Computed values

When PbAc2I2 (space group #166) is calculated with r²SCAN+rVV10, the volume per atom is 44.3 Å3/atom.

When HfTeO5 (space group #9) is calculated with DFT (r2SCAN), the shear modulus μ is 69 GPa and the Young's modulus (Y) is 174 GPa.

We ran DFT (r2SCAN) on Pd13Al2 (001) (space group #12) and found that its surface energy per unit area is 1.39 J/m².

When Rb2BaNb2O7 (space group I4/mmm) is calculated with r²SCAN+rVV10, the volumetric mass density is 5.50 g/cc, the decomposition energy (negative if stable) is -44 meV per atom and the energy of cohesion is 6.01 eV/atom.

We ran DFT (r2SCAN) on VCo4Be3 (space group #123) and found that its shear modulus μ is 142 GPa and its Young's modulus (Y) is 354 GPa.

When the (10-1) surface of NaAlSi3O8 (space group P-1) is calculated with DFT (r2SCAN), the surface energy per unit area is 1.33 J/m².

When C6H12O8·H2O (space group #15) is calculated with r²SCAN+rVV10, the shear modulus μ is 9 GPa and the Young's modulus (Y) is 24 GPa.

Experimentally, LaNbO4 (C2/c) has a volume of 13.95 Å³/atom (diffraction). We ran DFT (r2SCAN) on lanthanum niobate (space group #14) and found that its volume per atom is 14.3 Å3/atom.